## orthorhombic AlNi<sub>4</sub>Ca<sub>2</sub>Si<sub>3</sub> (space group C222, No. 21), Ge dopant on a Si site (4-fold site), substitution level 1/9
LDA results
electronic density of states near the Fermi level (within about 0.4 eV): 0.623 states/eV per atom

## trigonal ZrP<sub>2</sub>O<sub>6</sub>F<sub>2</sub> (space group P-3m1, No. 164)
HSE06+D3 results
unit-cell parameter a: 5.443 Å
c: 6.010 Å
volumetric mass density: 3.092 g/cm^3
mean nearest-neighbour (NN) spacing: 1.560 Å
avg. interlayer spacing: 6.010 Å

## MgScAu2 (space group Fm-3m), neutral Mg-on-Au antisite, 64-atom cell, from the pure elements
r2SCAN results
remark: doubtful
defect formation enthalpy ΔH<sub>f</sub>: 1.21 eV

## monoclinic Ga<sub>3</sub>In<sub>2</sub>P<sub>2</sub>Sb<sub>3</sub> (space group Cm, No. 8)
PET-OMat-S+D3(BJ) (machine-learned potential) results
volume per atom: 27.2 Å³ per atom

## monoclinic ScBaNaSi<sub>2</sub>O<sub>7</sub> (space group P2<sub>1</sub>/m, No. 11), neutral O vacancy defect (site 3 of 5), 24 atoms/cell
SOGGA11 results
calculated largest energy gap near the Fermi level: 2.608 eV
calculated E<sub>LUMO</sub> − E<sub>HOMO</sub>: 2.608 eV

## orthorhombic silicon diarsenide, atomically thin sheet, 1L
HISS results
ionisation energy: 5.94 eV

## BaEu2NiO5 (space group Immm), La substituting for Ba, 1 in 4
HSE06 results
maximum local spin moment: 6.112 Bohr magnetons

## tetragonal In<sub>4</sub>Pd<sub>2</sub>Rh (space group I4/mmm, No. 139), neutral Rh-on-In antisite defect, 28-atom cell, μ<sub>i</sub> = μ<sub>i</sub>(pure element)
r2SCAN+SOC results
remark: doubtful: it includes the strain energy of another functional's geometry
defect formation enthalpy ΔH<sub>f</sub>: 0.70 eV

## ScZrTaO6 (space group P42nm)
LDA results
remark: doubtful: it includes the strain energy of another functional's geometry
E<sub>form</sub>: -3.61 eV atom⁻¹

## orthorhombic Ga<sub>3</sub>In<sub>3</sub>As<sub>4</sub>Sb<sub>2</sub> (space group Pmm2, No. 25), neutral Sb-on-Ga antisite defect (site 3 of 3), 24-atom cell, μ<sub>i</sub> = μ<sub>i</sub>(pure element)
N12 results
remark: doubtful: it includes the strain energy of another functional's geometry
defect formation enthalpy ΔH<sub>f</sub>: 1.54 eV

## Ce2AuP2O (space group C2/m, monoclinic)
PBEsol results
volume per atom: 18.9 Å³ per atom
observed: volume 20.25 Å³/atom (293 K, diffraction)

## hexagonal Pd<sub>6</sub>ZrSi<sub>4</sub> (space group P-6m2, No. 187), Pt dopant on a Pd site (11-fold site), substitution level 1/36
PET-OMat-S (machine-learned potential) results
ΔE<sub>sub</sub>: -0.15 eV

## monoclinic GaIn<sub>3</sub>TeSe<sub>2</sub>S (space group Pm, No. 6)
HSE06+D3(BJ) results
calculated energy gap: 1.35 eV

## rhombohedral rubidium calcium chloride (space group R3c, No. 161), neutral Ca vacancy defect, 40-atom cell, μ<sub>i</sub> = μ<sub>i</sub>(pure element)
r2SCAN results
defect formation enthalpy ΔH<sub>f</sub>: 10.68 eV

## (101)-oriented tetragonal Mn<sub>3</sub>TaTi<sub>2</sub> surface (space group P4/mmm, No. 123), d<sub>slab</sub> = 11.3 Å
r2SCAN results
remark: doubtful
electronic density of states near the Fermi level (within about 0.2 eV): 0.995 states/eV per atom

## Ru6IrAg (space group P4/mmm), neutral Ru-on-Ag antisite, 32-atom cell, from the pure elements
r2SCAN results
defect formation enthalpy ΔH<sub>f</sub>: -2.03 eV